First-principles data

Within SCAN, Ni3Pt3Fe2 (space group Pmm2) (+0.8% biaxial strain in the (001) plane) is found to have a DOS near EF (about ±0.2 eV) of 0.523 states/eV per atom, a spin polarization P close to the Fermi level of -45.72 % and a largest on-site spin moment of 3.383 Bohr magnetons. Within EAM (force field), Co7Fe3 (space group Amm2) is found to have a cell volume per atom of 11 Å3/atom. Sn4AuGd2 (space group P-4m2) (-1.2% uniaxial strain along [100]) was studied in PBEsol, where its unit-cell edge length c equals 9.006 Å, its mass density equals 9.205 g/cm³, its avg. NN distance rNN equals 2.943 Å, its minimum first-shell distance around Gd equals 2.979 Å, its d_max from Gd to its first coordination shell equals 3.701 Å and its average strain perpendicular to the loading direction equals 0.448 %. Within rev-vdW-DF2, pyrochroite H2MnO2 (space group P-3m1) (remark: not the ground state) is found to have a cell volume per atom of 9 Å3/atom. As measured, it has a volume of 8.20 Å³/atom (300 K, diffraction). BiAgLi2 (space group Fm-3m) was studied in PBE, where its cell volume per atom equals 19 Å3/atom. Experiment gives BiAgLi2 (F-43m) a volume of 19.10 Å³/atom (diffraction). Within r2SCAN+SOC, Ge2BC2 (space group I4/mmm) is found to have a cell volume per atom of 12 Å3/atom. PbHgSeTe (space group P4/mmm) (at 4 GPa) was studied in SCAN, where its DOS near EF (about ±0.2 eV) equals 0.244 states/eV per atom and its average vF equals 7.778 10⁵ m/s. Within PET-OMat-S+D3(BJ) (machine-learned potential), Be3B2O6 (space group P42/mnm) (-1% uniaxial strain along [100]) is found to have a strain energy of 0.537 meV per atom and a uniaxial tensile stress (negative in compression) of -2.346 GPa. Ga3AuLa (space group I-4m2) was studied in PBEsol, where its DOS near EF (about ±0.2 eV) equals 0.259 states/eV per atom. Within PBEsol, ZrS2 (space group I41/amd) is found to have a ΔHf of -1.5 eV per atom. Experimentally, ZrS2 (hexagonal, P-3m1) has a formation enthalpy of -577.4 kJ/mol (298 K). Pd6LuNaO8 (space group Pm-3) was studied in LDA (VWN), where its calculated bandgap energy equals 0.0 eV. Within PBEsol, Al7NiPt2Ru4 (space group P4mm) is found to have a cell volume per atom of 13 Å3/atom. MgHgZn2O4 (space group P3m1) was studied in r2SCAN0, where its calculated bandgap energy equals 1.8 eV. Within PBEsol, NbTaN2 (space group Imm2) is found to have a B0 of 350 GPa. Within PBE+D3, LaH3 (space group Fm-3m) is found to have a DOS near EF (about ±0.2 eV) of 0.024 states/eV per atom. trigonal BaSi2 (space group P-3m1) (-1.5% biaxial strain in the (0001) plane) was studied in PET-MAD-S 1.6 (machine-learned potential), where its strain energy equals 3.477 meV per atom and its mean in-plane stress σ∥ (positive = tensile) equals -1.525 GPa.